Computed values

TbCu2In in Fm-3m by DFT-r2SCAN → shear modulus μ 43.8 GPa, modulus of elasticity 114 GPa, Poisson's ratio σ 0.30, density ρ 9.29 g cm⁻³, bulk modulus (K) 95.6 GPa, AU 0.12
Sr2Pt5Ge4 in Fmmm by DFT-r2SCAN → volume-normalized absorption cross section of a small nanosphere in water (400–700 nm) 20 μm²/μm³, volume-normalized absorption cross section of a small nanosphere in water (700–1350 nm) 6.1 μm²/μm³
Tl3Nd2DyS6 in C2/m by r²SCAN+rVV10 shifted to the HSE06 gap → n (E ∥ b, λ = 589 nm) 2.76, RI at 589 nm (along a) 2.76, refractive index n for 589 nm light polarised normal to (001) 2.82
Mg2ZnCl6 in P-31m, No. 162 by r²SCAN+rVV10 shifted to the HSE06 gap → refractive index for 589 nm light polarised normal to the c axis 1.79, refractive index at 589 nm for light polarized along c 1.76
Mg6GaBi in Amm2, No. 38 by DFT-r2SCAN → ε″ (interband, 3 eV) 8.4, ε″ (interband, 5 eV) 1.6
C10H10O2S2 in P2_1, No. 4 by r²SCAN+rVV10 → cell volume per atom 10 A^3/atom [observed: volume 10.77 Å³/atom (293 K, diffraction)]
BaAg8S5 in P2_1/m, No. 11 by DFT-r2SCAN → elastic modulus c11 67.0 GPa, elastic modulus c12 47.1 GPa, elastic modulus c13 40.2 GPa, elastic modulus c22 74.6 GPa, elastic modulus c23 43.2 GPa, elastic modulus c33 70.4 GPa
SrGa2UBr8 in P2/m, No. 10 by r²SCAN+U → U local moment 1.97 Bohr magnetons